| Compound | Space group | Case | observed | Functional | Result |
|---|---|---|---|---|---|
| In2ZnSe4 | No. 111 | - | - | HSE06 | bulk modulus 37 GPa |
| RuSrO3 | No. 140 | +1.2% biaxial strain in the (100) plane | unstrained RuSrO3 (Pnma): volume 12.08 Å³/atom (diffraction) | PET-OMat-S (machine-learned potential) | volume 12.6 Å³/atom |
| InYCO | No. 186 | - | - | SevenNet-l3i5 (machine-learned potential) | shear modulus (Hill average) 49.91 GPa; Young's modulus (Hill average) 130.2 GPa; elastic constant C11 195.9 GPa; elastic constant C12 79.67 GPa; elastic constant C13 65.78 GPa; elastic constant C33 182.8 GPa |
| MoNb3Hf2N6 | No. 38 | -2% biaxial strain in the (001) plane | - | MACE-MPA-0 (machine-learned potential) | energy relative to the unstrained cell 15.03 meV/atom; mean in-plane stress, positive in tension -10.75 GPa |
| CuLiMgGeSTe3 | No. 1 | - | - | LDA | volume 25.6 Å³/atom |
| Pd3Cu3V2 | No. 69 | - | - | WC | density of states within about 0.2 eV of the Fermi level 1.124 states/eV per atom; spin polarisation near the Fermi level 91.29 %; largest spin moment on one atom 2.107 μB |
| SrAuAs | P-6m2 | +2.4% biaxial strain in the (0001) plane | - | HSE03+SOC | density of states within about 0.2 eV of the Fermi level 0.113 states/eV per atom; energy relative to the unstrained cell 15.64 meV/atom; mean in-plane stress, positive in tension 4.072 GPa |
| Cr2Re3 | No. 123 | - | - | PET-OMat-S (machine-learned potential) | volume 13.7 Å³/atom |